Simulation summary

Compound	Symmetry	System	Theory	Remark	Result	observed
CsCl-type CuPd	-	-	r²SCAN+rVV10	-	Poisson's ratio (Hill average) 0.365	-
GaNaCs2F6	Fm-3m	-	DFT-PBE	-	Poisson's ratio (Hill average) 0.301; longitudinal speed of sound in a polycrystal 3.520 km/s; transverse speed of sound in a polycrystal 1.877 km/s; elastic Debye temperature 241.0 K	-
CdMg3Te4	P-43m	-	DFT (r2SCAN)	-	Poisson's ratio (Hill average) 0.340; longitudinal speed of sound in a polycrystal 3.662 km/s; transverse speed of sound in a polycrystal 1.805 km/s; elastic Debye temperature 186.0 K	-
rock salt InN	-	same cell size and shape as ZrN	AM05	-	Poisson's ratio (Hill average) 0.279; longitudinal speed of sound in a polycrystal 6.654 km/s; transverse speed of sound in a polycrystal 3.682 km/s; elastic Debye temperature 536.9 K	unstrained InN (wurtzite, P63mc): Debye temperature 660 K (calorimetric, calorimetry)
VFeSb	F-43m	-	DFT-PBEsol	-	Poisson's ratio (Hill average) 0.340; longitudinal speed of sound in a polycrystal 5.709 km/s; transverse speed of sound in a polycrystal 2.814 km/s; elastic Debye temperature 376.3 K	-
FeSi-type RuSi	-	-	DFT (r2SCAN)	-	Poisson's ratio (Hill average) 0.282; longitudinal speed of sound in a polycrystal 6.731 km/s; transverse speed of sound in a polycrystal 3.709 km/s; elastic Debye temperature 523.2 K	-
B1 AgCl	-	-	DFT-PBEsol	-	Poisson's ratio (Hill average) 0.437; longitudinal speed of sound in a polycrystal 3.396 km/s; transverse speed of sound in a polycrystal 1.135 km/s; elastic Debye temperature 141.2 K	Poisson's ratio 0.41 (cerargyrite), longitudinal speed of sound 3.114 km/s (rock salt, 295 K, Hill average of single-crystal elastic constants, ultrasonic pulse), transverse speed of sound 1.194 km/s (rock salt, 293 K, Hill average of single-crystal constants, ultrasonic pulse), Debye temperature 183 K (298 K, calorimetric, fitted to room-temperature data)
cubic CsPbBr3	Pm-3m	-	revPBE+D3(BJ)	-	Poisson's ratio (Hill average) 0.294; longitudinal speed of sound in a polycrystal 2.691 km/s; transverse speed of sound in a polycrystal 1.455 km/s; elastic Debye temperature 138.6 K	-
Heusler AlRu2Ta	-	same cell size and shape as MoRu2Al	r²SCAN+rVV10	-	Poisson's ratio (Hill average) 0.270; longitudinal speed of sound in a polycrystal 6.596 km/s; transverse speed of sound in a polycrystal 3.700 km/s; elastic Debye temperature 508.7 K	-
AgRbF3	Pm-3m	starting from the Pm-3m structure	DFT (r2SCAN)	-	Poisson's ratio (Hill average) 0.358; longitudinal speed of sound in a polycrystal 4.396 km/s; transverse speed of sound in a polycrystal 2.068 km/s; elastic Debye temperature 272.4 K	-
antifluorite Mg2Ge	-	-	MS2	-	Poisson's ratio (Hill average) 0.174; longitudinal speed of sound in a polycrystal 6.115 km/s; transverse speed of sound in a polycrystal 3.843 km/s; elastic Debye temperature 452.4 K	Debye temperature 492 K (single crystal, from elastic constants)
rock salt GeTe	-	-	DFT-PBE	-	Poisson's ratio (Hill average) 0.169; longitudinal speed of sound in a polycrystal 4.130 km/s; transverse speed of sound in a polycrystal 2.607 km/s; elastic Debye temperature 284.8 K	GeTe (R3m): Poisson's ratio 0.27 (resonant ultrasound spectroscopy at room temperature), longitudinal speed of sound 2.98 km/s (polycrystal, 300 K, resonant ultrasound), transverse speed of sound 1.8 km/s (polycrystal, resonant ultrasound spectroscopy), Debye temperature 166 K (calorimetric, from liquid-helium-range heat capacity)
zinc blende GaSb	F-43m	-	DFT (r2SCAN)	-	Poisson's ratio (Hill average) 0.245; Vickers hardness (empirical estimate) 4.810 GPa; longitudinal speed of sound in a polycrystal 4.137 km/s; transverse speed of sound in a polycrystal 2.404 km/s; elastic Debye temperature 259.0 K	Poisson's ratio 0.31 (zincblende), microindentation hardness 469 kgf/mm² (zinc blende, 20 g load, PMT-3 microhardness tester), longitudinal speed of sound 4.3 km/s, transverse speed of sound 2.52 km/s, Debye temperature 266 K
ReCs2Cl6	Fm-3m	-	DFT (r2SCAN)	-	Poisson's ratio (Hill average) 0.270; longitudinal speed of sound in a polycrystal 2.402 km/s; transverse speed of sound in a polycrystal 1.349 km/s; elastic Debye temperature 142.5 K	-
MoCo	Pm-3m	-	r²SCAN+rVV10	not the ground state; doubtful	Poisson's ratio (Hill average) 0.398	-
TaAlBa2O6	Fm-3m	Fm-3m starting geometry	DFT (LDA)	-	Poisson's ratio (Hill average) 0.254; longitudinal speed of sound in a polycrystal 6.604 km/s; transverse speed of sound in a polycrystal 3.794 km/s; elastic Debye temperature 543.9 K	-